First-principles data

1. YHAt2 (space group P63/mmc, hexagonal): rVV10 lowest zone-centre optic mode frequency (negative when imaginary) 13.53 cm^-1
2. Mg3La3Cu2AuZn3 (space group Imm2, orthorhombic): r2SCAN+SOC ΔEf -0.34 eV/atom
3. LuBiO3 (space group R-3, rhombohedral), under an applied pressure of 8 GPa: GGA-PBEsol (remark: without LO-TO splitting) top zone-centre optical mode 582 cm^-1
4. Ba4P2O (space group Cmce), -1% biaxial strain in the (001) plane: r²SCAN E_strained − E_unstrained 1.219 meV per atom, average in-plane stress (tensile positive) -0.617 GPa
5. Rb2Mg2H4ClF (space group I4/mmm, tetragonal): HSE06 V/N 16.2 A^3/atom
6. SrCaSn (space group F-43m, cubic): LDA lowest zone-centre optic mode frequency (negative when imaginary) 124.7 cm^-1
7. AgCuCdGeSe4 (space group I-4, tetragonal): HSE06 theoretical smallest direct gap 0.777 eV
8. Ti3Mo3Ge2Si (space group P-62m), +2% uniaxial strain along [0001], other dimensions held: HSE06 near-Fermi-level density of states (DOS, window half-width ≈ 0.2 eV) 0.574 states/eV per atom, E_strained − E_unstrained 5.369 meV per atom, uniaxial stress σ (positive in tension) 5.572 GPa
9. NbNi2 (space group Cmcm): MN12-SX near-Fermi-level density of states (DOS, window half-width ≈ 0.2 eV) 0.347 states/eV per atom
10. RbK2LaBr6 (space group R3): WC ΔEf -2.10 eV/atom
11. Ga4TeS3H4 (space group P1, triclinic): PET-OMat-S+D3(BJ) (machine-learned potential) (remark: doubtful: the cell and its end members may not have kept one structure) formation energy referenced to the P1 phases of GaSH and GaTeH 20.87 meV per atom
12. LaZrCo2Sn2 (space group P-3m1), on the lattice of LaZrCo2Ge2: r²SCAN mean distance to the closest neighbouring atom 2.649 Å, avg. NN distance at the Sn site (4 neighbors) 2.578 Å
13. Sc2FeCuCo4C2 (space group I4/mmm, tetragonal), under an applied pressure of 2 GPa: SevenNet-l3i5 (machine-learned potential) lowest zone-centre optic mode frequency (negative when imaginary) -130.5 cm^-1
14. Sn2MnTe4 (space group C2/m): HSE06 (remark: doubtful: it relaxed to a cell whose proportions differ from the given one's by over 8%) theoretical E_gap 0.38 eV
15. cubic BaF2 (space group Fm-3m), started as C2/m: LAK theoretical smallest direct gap 7.107 eV [observed: smallest direct gap = 11.0 eV (far-UV reflectance)]
16. Ir3Ru (space group P4/mmm, tetragonal): r²SCAN ρ0λ within the basal plane 3.916 10⁻¹⁶ Ω m², ρλ figure of merit for c-axis transport 4.400 10⁻¹⁶ Ω m²